Calculated properties

BeSi4Te in #156 by r2SCAN+rVV10 → magnetic moment 0.00 μ_B/atom
Bi3AsTe3 in #11 by hybrid DFT (HSE06) (remark: without spin-orbit coupling) → theoretical VBM–CBM gap 0.38 eV
Nb2WSe2S4 in #8 by optB86b-vdW → volume 19.6 Å3/atom
Zr4GaPbC2 in P-6m2 by DFT (r2SCAN) → magnetic moment 0.00 μ_B/atom
CuMgBeAlS4 in #4 by hybrid DFT (HSE06) → theoretical VBM–CBM gap 3.61 eV
Ir2Cu3Ge2 in #72 by DFT (r2SCAN) → E_form -0.01 eV/atom
CsZr9Bi6N6 in #157 by DFT (r2SCAN) → magnetic moment 0.00 μ_B/atom
(0001)-oriented Ru2Pd surface in #164 by DFT (r2SCAN) → γ_surf 1.34 J/m²
NbO2F (niobium dioxide fluoride) in #152 by hybrid DFT (HSE06) → theoretical VBM–CBM gap 4.01 eV [measured: NbO2F (alloy, Pm-3m): band gap 3.1 eV (diffuse reflectance)]
Ge3Nb3O14 in #2 by hybrid DFT (HSE06) → theoretical smallest valence-to-conduction band separation at the same k-point 2.21 eV
(01-13)-oriented SrZr2CN2 surface in #164 by DFT (r2SCAN) → γ_surf 1.28 J/m²
Mn3GaC in Cmcm, elements: metals by DFT (r2SCAN) → minimum swap energy ΔE_swap over pairs of unlike atoms 2.40 eV
Nb2Ag2Hg7Pb5S4 in P3m1, (0001) surface by DFT (PBEsol) → γ_surf 0.05 J/m²
CuV2O6 (copper(II) metavanadate) in #15 by hybrid DFT (HSE06) → volume 12.9 Å3/atom
Zr3Tl2B4 in P-6m2 by r2SCAN+rVV10 → magnetic moment 0.00 μ_B/atom
GdSnI8O23Cl in #1 by hybrid DFT (HSE06) → theoretical VBM–CBM gap 4.07 eV